First-principles data

Within DFT-r2SCAN, elpasolite Cs$_{2}$NaTbCl$_{6}$ is found to have a Voigt-Reuss-Hill Poisson ratio ν$_{VRH}$ of 0.259, a polycrystalline P-wave velocity of 3.289 km/s, a v$_{t}$ (polycrystal) of 1.877 km/s and an elastic-constant Debye temperature T$_{D}$ of 197.2 K.

LaZn$_{3}$O$_{4}$ (lanthanum zinc oxide) in Pm$\bar{3}$n, no. 223 was studied in DFT-HSE06, where its Voigt-Reuss-Hill Poisson ratio ν$_{VRH}$ equals 0.351, its polycrystalline P-wave velocity equals 5.539 km/s, its v$_{t}$ (polycrystal) equals 2.656 km/s and its elastic-constant Debye temperature T$_{D}$ equals 381.6 K.

YW$_{4}$Cu$_{3}$O$_{12}$ (yttrium tungsten copper oxide) in Im$\bar{3}$, no. 204 (at the lattice parameters of YCr$_{4}$Cu$_{3}$O$_{12}$) was studied in DFT-r2SCAN, where its Voigt-Reuss-Hill Poisson ratio ν$_{VRH}$ equals 0.434.

Within DFT-r2SCAN, elpasolite Cs2KInF6 in Fm-3m is found to have a Voigt-Reuss-Hill Poisson ratio ν$_{VRH}$ of 0.291, a polycrystalline P-wave velocity of 3.727 km/s, a v$_{t}$ (polycrystal) of 2.025 km/s and an elastic-constant Debye temperature T$_{D}$ of 248.3 K.

Within DFT (LDA), CoPt in P4/nmm is found to have a Voigt-Reuss-Hill Poisson ratio ν$_{VRH}$ of 0.311, a polycrystalline P-wave velocity of 5.097 km/s, a v$_{t}$ (polycrystal) of 2.668 km/s and an elastic-constant Debye temperature T$_{D}$ of 382.2 K.

Within HISS, intermetallic HfMnCoSn in F$\bar{4}$3m, no. 216 is found to have a Voigt-Reuss-Hill Poisson ratio ν$_{VRH}$ of 0.213, a polycrystalline P-wave velocity of 5.724 km/s, a v$_{t}$ (polycrystal) of 3.458 km/s and an elastic-constant Debye temperature T$_{D}$ of 465.1 K.

In the lab, Fe2Ni (alloy, Fm-3m) shows a Debye temperature of 372.7 K (from elastic constants, from ultrasonic elastic constants at 298 K). intermetallic Fe$_{2}$Ni in Immm, no. 71 was studied in DFT-r2SCAN (remark: doubtful: it relaxed to a cell whose proportions differ from the given one's by over 8%), where its Voigt-Reuss-Hill Poisson ratio ν$_{VRH}$ equals 0.325, its polycrystalline P-wave velocity equals 5.895 km/s, its v$_{t}$ (polycrystal) equals 3.001 km/s and its elastic-constant Debye temperature T$_{D}$ equals 442.9 K.

Pb$_{2}$ZrTaO$_{6}$ (lead zirconium tantalum oxide) in Fm$\bar{3}$m, no. 225 was studied in DFT-HSE06, where its Voigt-Reuss-Hill Poisson ratio ν$_{VRH}$ equals 0.422, its polycrystalline P-wave velocity equals 4.925 km/s, its v$_{t}$ (polycrystal) equals 1.809 km/s and its elastic-constant Debye temperature T$_{D}$ equals 255.0 K.